Simulation summary

Li2NbBiO6 (R3)
functional: PBE
hole mass (harmonic mean over directions): 2.198 m_e
shear modulus (Hill average): 19.83 GPa
Young's modulus (Hill average): 53.85 GPa
elastic constant C11: 151.9 GPa
elastic constant C12: 78.72 GPa

ThCr2Si2-type SrPd₂Sb₂, (001) biaxial strain, ε = +1.5%
functional: PBEsol
volume: 23.5 Å³ per atom

ZrMoN₂ (P3̄m1, no. 164), constrained to the NbMoN₂ lattice
functional: PBEsol
density of states within about 0.2 eV of the Fermi level: 0.281 states/eV per atom

HfW₂TiO₈ (Cmm2, no. 35)
functional: revPBE
volume: 11.8 Å³ per atom

ScHfMo₂Ga₂ (Amm2, no. 38)
functional: PBEsol
formation energy: -0.32 eV per atom

tetrataenite (NiFe)
functional: r²SCAN
magnetic moment: 1.74 μB per atom
experiment: Fe0.5Ni0.5 (alloy, Fm-3m): saturation moment per atom = 1.65 μB (magnetisation)

CdHgSSe (R3m), -3% biaxial strain in the (0001) plane, other dimensions held
functional: Stillinger-Weber (force field)
lowest optical phonon at the zone centre (negative if imaginary): 65.63 cm⁻¹

GeHfCSn (P3m1)
functional: PBEsol
volume: 19.2 Å³ per atom

ZnSiN₂ (P6̄m2, no. 187)
functional: PBE
volume: 10.3 Å³ per atom

AuCuCoSn (P3m1, no. 156)
functional: PET-OMat-S (machine-learned potential)
elastic constant C44: 33.08 GPa
Poisson's ratio (Hill average): 0.404
longitudinal speed of sound in a polycrystal: 3.467 km/s
transverse speed of sound in a polycrystal: 1.394 km/s
elastic Debye temperature: 181.1 K

ScTa (P3̄m1, no. 164)
functional: r²SCAN
formation energy: 0.23 eV per atom

LiAgP₂S₆ (C2, no. 5), -1.5% biaxial (010) strain at constant perpendicular cell length
functional: PW91
computed smallest direct gap: 1.568 eV

Sc₂InGaN₄ (P2/m, no. 10)
functional: PBEsol
lattice constant a: 5.379 Å
lattice constant b: 3.190 Å
lattice constant c: 5.518 Å
density: 6.161 g/cm³
mean distance to the nearest neighbour: 2.211 Å
β of the conventional cell: 109.8 °

Ca₄Mg₇Zn (Amm2, no. 38), (001) biaxial strain, ε = -1%
functional: PBEsol
longest distance from Zn to its first shell of neighbours: 3.521 Å
strain normal to the (001) plane: 0.594 %

LiZnNbO4 (P4122), +1.6% uniaxial strain along [001], other dimensions held
functional: PBEsol
hole mass (harmonic mean over directions): 2.507 m_e
energy relative to the unstrained cell: 1.050 meV/atom
uniaxial stress, positive in tension: 2.456 GPa

MgHgZnTe₃ (Cm, no. 8)
functional: PBEsol+D3
hole mass (harmonic mean over directions): 0.182 m_e